Calculated properties

r2SCAN+rVV10 run on triclinic Cu2TeCl2 [#2] finished: volume = 21.2 Å³ per atom
r2SCAN+U run on cubic Co3O4 finished: largest site-resolved magnetic moment = 2.45 Bohr magnetons, μ_0M_s = 0.00 T, energy gain of the FM state over the most stable alternative spin configuration = -17 meV per magnetic atom [measured: ordered moment 3.02 μB (normal spinel, for Co)]
the study of a defect (r2SCAN, against HSE06's band edges, with one trapped carrier's self-interaction removed) run on orthorhombic GeSe2 [#43], H_{i} finished: defect formation energy (DFE) with EF at the center of the band gap, under defect-favoring growth conditions = 1.33 eV
r2SCAN+rVV10 run on monoclinic BiHg4Se2Cl5 [#14] finished: ρ = 6.47 g cm⁻³, ΔE vs. competing phases = -3 meV/atom, cohesive energy per atom = 2.22 eV/atom
r2SCAN+U run on triclinic Na12Co4TaO4(CO3)4(PO4)3 [#1] finished: ρ = 3.45 g cm⁻³, ΔE vs. competing phases = 24 meV/atom
the study of adsorption in BEEF-vdW (on RPBE's structures) run on trigonal CaAl2Ge2 (10-11) surface [#164], slab: large finished: BEEF-vdW ensemble uncertainty in the O adsorption energy = 0.54 eV
r2SCAN run on rhombohedral Sr6CdHf(BO3)6 [#148] finished: volume = 12.6 Å³ per atom
r2SCAN run on monoclinic MgZn2Te3 [#9] finished: ρ = 4.92 g cm⁻³, ΔE vs. competing phases = 13 meV/atom, cohesive energy per atom = 2.63 eV/atom
r2SCAN run on rhombohedral Sr6P3N (0001) surface [#148] (remark: may be polar) finished: surface formation energy = 0.65 J/m2
r2SCAN run on monoclinic Co2PdNb4S12 [#12] finished: enthalpy of formation = -0.97 eV/atom
r2SCAN+rVV10 run on rhombohedral Y2AgTe [#166] finished: ρ = 6.17 g cm⁻³, ΔE vs. competing phases = 100 meV/atom, cohesive energy per atom = 4.43 eV/atom, D(EF) = 0.75 per eV per atom
r2SCAN run on CeNi2Cu2Al [Cmmm], (110) surface finished: Ead of O using r²SCAN = -2.60 eV, Ead of C using r²SCAN = 2.06 eV, E_ads(C) − E_ads(O) (r2SCAN) = 4.656 eV
HSE06+D3 run on hexagonal GeW7S16 [#187] finished: calculated band gap = 0.00 eV
r2SCAN run on Ta4C3 [R3m] finished: enthalpy of formation = -0.66 eV/atom
r2SCAN with independent particles and HSE06's gap, at long wavelengths run on Na2CdS2 [P3m1], gap: HSE06, wavelength: 589, thickness: 500 finished: independent-particle refractive index in the long-wavelength limit = 2.15, independent-particle birefringence Δn in the long-wavelength limit = 0.035
r2SCAN run on hexagonal Ni7B3 [#186], Be_{i} finished: total magnetic moment of the cell with one extra Be atom relative to the pristine cell = 0.00 Bohr magnetons
the study of doping limits (r2SCAN, against HSE06's band edges) run on tetragonal ZnIn2SnP4 [#121] finished: n-type doping limit below the conduction band minimum = 0.192 eV, p-type Fermi level limit above Ev = 0.38 eV
r2SCAN run on Sr3Ga2O6 [I4/mmm], (001) surface finished: energy of adsorption of H2O at a metal or metalloid ion site = -0.86 eV, energy of adsorption of NH3 at a metal or metalloid ion site = -0.56 eV, E_ads(H2O) − E_ads(NH3) on a metal or metalloid ion = -0.30 eV
LDA run on Pt5Be4Cd [P4/mmm], (105) surface finished: WF = 5.46 eV
r2SCAN run on Y2NiAlGe5 [Amm2] finished: volume = 19.2 Å³ per atom
r2SCAN run on orthorhombic ScPtAl (101) surface [#62] finished: surface formation energy = 1.55 J/m2
r2SCAN run on trigonal Zr3Nb6C8 [#162] finished: volume = 12.5 Å³ per atom
r2SCAN run on monoclinic ZrTa3N6 [#11] finished: shear modulus μ = 175 GPa, Young's modulus (Y) = 445 GPa
r2SCAN run on V3Mn4Al [Pmmm] finished: elongation of the Wulff shape = 1.05, equilibrium crystal shape (ECS) flatness = 1.01, Wulff-averaged surface energy = 2.102 J/m2, energy of formation for a particle 5 nanometres in size = -0.063 eV/atom, equilibrium morphology sphericity = 0.95
r2SCAN+rVV10 run on monoclinic Tl16Hg7WTe16 [#8] finished: compression modulus = 22 GPa
r2SCAN run on tetragonal Sc2NbNi9 [#123] (remark: the magnetic order is undecided) finished: largest site-resolved magnetic moment = 0.12 Bohr magnetons, μ_0M_s = 0.02 T, abs((N_↑ − N_↓)/(N_↑ + N_↓)) at EF = 47 %
r2SCAN+rVV10 run on tetragonal AuAlSe2 (211) surface [#84] finished: surface formation energy = 0.36 J/m2
r2SCAN+rVV10 run on tetragonal Ag2CdGeTe4 (102) surface [#82] (remark: a learned potential puts a cut that couldn't be used 0.06 J/m² lower) finished: semilocal EA = 4.84 eV, ionisation potential from a semi-local functional = 5.20 eV
r2SCAN, against HSE06's band edges run on tetragonal Ag2HgSiTe4 [#121], Ni_{i} finished: depth of the donor charge transition level from the CBM = 0.34 eV
r2SCAN run on orthorhombic Ti2PdCu2 [#71] finished: Wulff-averaged surface energy = 1.85 J/m2, percentage of total facet area from the dominant form in the equilibrium morphology = 30.6 %, equilibrium crystal shape (ECS) flatness = 1.08, elongation of the Wulff shape = 1.01, energy of formation for a particle 5 nanometres in size = -0.047 eV/atom
HSE06 run on BaSn(AsO4)2 [C2/m] finished: net magnetization = 0.00 μB/atom
r2SCAN+U run on perovskite CaSnO3 finished: volume = 12.4 Å³ per atom [measured: volume 12.42 Å³/atom (diffraction)]